Cs2NaTiCl6 (Fm-3m): calculated and measured properties

### Lattice constant a
| source | value | notes |
|---|---|---|
| DFT-r2SCAN | 10.4 Å | calculated |
| measured | 10.394 Å | X-ray powder diffraction |